Simulation summary

## PdTe$_2$O$_5$ (C2/c), neutral native O interstitial (O$_{i}$), vs. pure elements, 32 atoms/cell
r²SCAN results
ΔE$_f$: 0.98 eV

## (110) PtAg$_2$Cu$_3$ surface (Pmmm), 4.4 Å slab
HSE06 results
calculated band gap E$_g$: 0.00 eV

## CaRhBi$_2$ (P4/nmm)
r²SCAN results
V/N: 25.7 Å^3/atom

## U$_2$Fe$_2$Sn (P4/mbm)
PBEsol results
cell parameter a: 7.173 Å
lattice parameter c: 3.315 Å
density: 13.76 g/cm^3
average nearest-neighbor distance ⟨d$_{NN}$⟩: 2.657 Å
minimum atomic pair distance r$_{min}$: 2.623 Å
observed: a = 7.296, c = 3.446 Å (diffraction)

## RhCo$_3$Sb$_{12}$ (R$\bar{3}$), Pb at the Sb position (Pb$_{Sb}$) (next to 1 Co, 1 Rh and 2 Sb), 1 out of 24
MACE-MPA-0 (machine-learned potential) results
substitutional energy: 0.76 eV

## (0001) Co$_2$Si$_3$ surface (P$\bar{3}$m1), 4.6 Å slab
r²SCAN results
remark: doubtful: a missing or small moment may come from starting with too little spin, or none
surface formation energy: 1.63 J/m²

## MgNi$_2$Pd$_2$Ag$_4$ (Immm)
r²SCAN results
remark: doubtful: a missing or small moment may come from starting with too little spin, or none
DOS within ~0.4 eV of E$_F$: 0.868 states/eV per atom

## Sc$_5$Sb$_4$Bi (Immm), Sn at the Sb position (Sn$_{Sb}$) (site 2 of 2), x_Sn = 25%
optB88-vdW results
DOS within ~0.4 eV of E$_F$: 0.357 states/eV per atom

## cubic elpasolite Rb2NaHoF6, potassium-on-rubidium substitution, 1/6 substitution
SCAN+rVV10 results
remark: doubtful: it includes the strain energy of another functional's geometry
substitutional energy: 0.19 eV

## ScAgSn (P-6m2), (11-20) surface, 7.0 Å film
r²SCAN results
surface formation energy: 1.11 J/m²

## Ti$_5$NbAl$_2$C$_4$ (P$\bar{3}$m1)
PBEsol results
bulk elastic modulus: 171 GPa

## Ti$_3$RuZn$_2$, film, in (101) orientation,, t$_{film}$ ≈ 9 Å, surface ∥ parent {310}_cubic
HSE06 results
DOS within ~0.2 eV of E$_F$: 0.474 states/eV per atom

## La$_4$Pt (I4/m), neutral vacancy on the Pt sublattice (V$_{Pt}$), platinum-rich, 25 atoms/cell
r2SCAN+SOC results
remark: doubtful: it includes the strain energy of another functional's geometry
ΔE$_f$: 2.56 eV

## (100) Sc$_2$ZrAl$_5$ surface (I4/mmm), 8.2 Å slab
PBEsol results
work function φ: 3.91 eV

## Y$_6$LuGaO (F$\bar{4}$3m)
PBEsol results
formation energy from the elements: -0.73 eV atom⁻¹

## (10$\bar{1}$0) LuAgTe$_2$ surface (P$\bar{3}$m1), 11.1 Å slab
PBEsol results
E$_{vac}$ − E$_{CBM}$: 4.40 eV

## Ca3YHf2As6 (C2/m)
PBEsol results
V/N: 22.9 Å^3/atom

## Hf$_2$ZrNbN$_4$ (P$\bar{6}$m2)
HSEsol results
DOS within ~0.4 eV of E$_F$: 0.278 states/eV per atom

## (100) Ru$_2$PtGa$_3$ surface (Cmmm), 8.4 Å slab
EV93 results
DOS within ~0.2 eV of E$_F$: 0.592 states/eV per atom

## (101) CaRhSi surface (P4/nmm), 14.0 Å slab
LDA results
DOS within ~0.2 eV of E$_F$: 0.594 states/eV per atom

## (10$\bar{1}$0) Au$_2$Ag$_7$ surface (P$\bar{6}$2m), 13.7 Å slab
PBEsol results
surface formation energy: 1.03 J/m²

## Hf3TaPt4Si4 (Pm)
PET-OMAD-S (machine-learned potential) results
formation energy from the elements: -1.07 eV atom⁻¹

## Y5Si3 (P63/mcm), Pd substituting for Y (15-fold site), 1 in 20
HISS results
DOS within ~0.4 eV of E$_F$: 0.442 states/eV per atom

## (010) GeSiO$_4$ surface (Pc), 7.1 Å slab
MACE-MPA-0 (machine-learned potential) results
surface formation energy: 1.38 J/m²